First-principles data

We ran HSE06+D3(BJ) on the (1 1 0) facet of AgYCs<sub>2</sub>F<sub>6</sub> (space group Fm-3m) (13.3 Å thick film) and found that its ionization potential (IP) is 7.09 eV.

When SnMgAs<sub>2</sub> (space group R3m) is calculated with SevenNet-l3i5 (machine-learned potential), the bulk modulus B is 43 GPa.

When a sheet of 3R-MoSe2 (space group R3m) (5 layers) is calculated with WC (remark: doubtful), the ionization potential (IP) is 4.70 eV.

We ran PBE0@PBE on HfSiO4 (space group I41/amd) and found that its computed largest spacing between adjacent energy levels near the Fermi level is 8.068 eV and its computed energy gap between occupied and unoccupied states is 8.068 eV. When HfSiO4 (amorphous) is measured, the band gap is 6.0 eV.

We ran DFT-r2SCAN on a neutral vacancy on the Sn sublattice (V<sub>Sn</sub>) (site 1 of 2) in ordered Sn<sub>0.25</sub>Si<sub>0.25</sub>Ge<sub>0.5</sub> (space group R3m) (pure-element reservoirs, 32-atom supercell) (remark: doubtful: it includes the strain energy of another functional's geometry) and found that its ΔE<sub>f</sub> is 1.89 eV.

When 2H-Ag is calculated with MS2, the density of electronic states g(E) within roughly 0.2 eV on either side of the Fermi level is 0.297 states/eV per atom.

We ran SevenNet-l3i5 (machine-learned potential) on a neutral O interstitial in rock-salt ZrN (space group Fm-3m) (32-atom cell, N-rich) and found that its ΔE<sub>f</sub> is -0.40 eV.

We ran BLYP on FeNiB2 (space group Amm2) and found that its net spin moment is 0.21 μB/atom.

We ran DFT (LDA) on MoPBr (space group P6<sub>3</sub>mc) and found that its V/N is 17.8 Å³ per atom.

We ran DFT-PBE on a (100) surface slab of SnPd (thickness: approx. 9 Å) and found that its density of electronic states g(E) within roughly 0.2 eV on either side of the Fermi level is 0.420 states/eV per atom.

We ran DFT-PBE on the (1 0 0) facet of ordered GaAs<sub>0.6</sub>Sb<sub>0.4</sub> (space group C2) (9.4 Å thick film) and found that its electron affinity χ is 3.67 eV.

When NaLi3Ta2Nb2O12 (space group Cm) is calculated with SevenNet-0+D3(BJ) (machine-learned potential), the bulk modulus B is 67 GPa.

We ran r²SCAN+rVV10 on LaTaO4 (space group P2/c) and found that its computed smallest direct gap is 4.692 eV.

When a neutral vacancy on the C sublattice (V<sub>C</sub>) in Zr<sub>2</sub>ScCN<sub>2</sub> (space group P3m1) (calculated in a cell of 24 atoms) is calculated with DFT-PBEsol, the density of electronic states g(E) within roughly 0.4 eV on either side of the Fermi level is 0.248 states/eV per atom.

We ran GLLB-SC on a (0001) film of SiO2 (about 7 Å thick, with Se for the outermost O) and found that its computed smallest direct gap is 4.747 eV.

When dhcp Al (space group P6<sub>3</sub>/mmc) is calculated with DFT (LDA), the density of electronic states g(E) within roughly 0.2 eV on either side of the Fermi level is 0.396 states/eV per atom and the Fermi velocity averaged over the Fermi surface is 13.01 10⁵ m/s.

We ran DFT-PBE on AuCu3-type In<sub>3</sub>Y and found that its bulk modulus B is 54 GPa.

When neutral interstitial Ga (Ga<sub>i</sub>) in Ga<sub>2</sub>S<sub>2</sub>Se (space group Cc) (calculated in a cell of 30 atoms) is calculated with DFT-PBEsol, the maximum atomic displacement in the host lattice is 1.030 Å.

When the (1 0 0) facet of monoclinic GaAlO<sub>3</sub> (5.9 Å thick film) is calculated with HSE06@PBE, the computed smallest direct gap is 4.704 eV. In experiments on GaAlO3 (alloy, R-3c), the band gap is 6.45 eV (film, XPS energy-loss onset).

When the (1 1 1) facet of δ′-Al<sub>3</sub>Li (6.9 Å thick film) is calculated with DFT-PBEsol, the mean nearest-neighbour (NN) spacing is 2.806 Å, the slab thickness between the outermost nuclei is 5.050 Å and the shortest interatomic distance d<sub>min</sub> is 2.797 Å.

We ran optB88-vdW on an Ag-for-Ge substitution (Ag<sub>Ge</sub>) in GeSb<sub>2</sub>Te<sub>4</sub> (space group R3m) (1 in every 4 substituted) and found that its computed largest spacing between adjacent energy levels near the Fermi level is 0.274 eV and its computed energy gap between occupied and unoccupied states is 0.000 eV.

When CoBr<sub>2</sub>Cl (space group Cmcm) is calculated with DFT-HSE06, the computed electronic band gap is 2.20 eV.

We ran DFT-PBE on the (1 0 0) facet of NiAgCaP<sub>2</sub> (space group I-4m2) (4.0 Å thick film) (remark: doubtful: it includes the strain energy of another functional's geometry) and found that its γ<sub>surf</sub> is 0.81 J/m^2.

When the (010) surface of SnGeSb2Te5 (space group Cm) (9.3 Å film) is calculated with DFT (LDA) (remark: doubtful: it includes the strain energy of another functional's geometry), the γ<sub>surf</sub> is 0.34 J/m^2.

We ran MACE-MPA-0 (machine-learned potential) on PtPd<sub>3</sub>Sc<sub>4</sub>Sb<sub>4</sub> (space group P-43m) and found that its isotropic aggregate V<sub>S</sub> is 2.281 km s⁻¹ and its Debye temperature derived from elastic moduli is 273.5 K.

We ran DFT-PBE on Nb<sub>3</sub>CN<sub>2</sub> (space group Amm2) (remark: doubtful: the average over energy may be far from the value at the Fermi level itself, and can even change the other way) and found that its density of electronic states g(E) within roughly 0.4 eV on either side of the Fermi level is 0.418 states/eV per atom.

We ran PET-OMAD-S (machine-learned potential) on Sn<sub>3</sub>CuAu<sub>2</sub> (space group P-3m1) and found that its V/N is 21.0 Å³ per atom.

We ran optB88-vdW on Mo2S3Se (space group P21/m) and found that its reciprocal of the direction-averaged inverse hole effective mass is 0.837 m₀.

When HfGeSi4N8 (space group Pm) is calculated with DFT-PBEsol, the V/N is 11.8 Å³ per atom.

We ran DFT-r2SCAN on the (11-20) facet of ordered In<sub>0.5</sub>Ga<sub>0.5</sub>P<sub>0.5</sub>As<sub>0.5</sub> (space group P3m1) (8.1 Å thick film) (remark: doubtful: it includes the strain energy of another functional's geometry) and found that its γ<sub>surf</sub> is 0.60 J/m^2.

When a neutral vacancy on the Ag sublattice (V<sub>Ag</sub>) in rock-salt AgCl (space group Fm-3m) (32-atom cell, Ag-rich growth conditions) is calculated with PBEsol+D3(BJ), the ΔE<sub>f</sub> is 0.20 eV.

We ran HSE06@PBE on a sheet of InGaSe2 (space group Pmn21) (1 layer) and found that its electron affinity χ is 3.94 eV.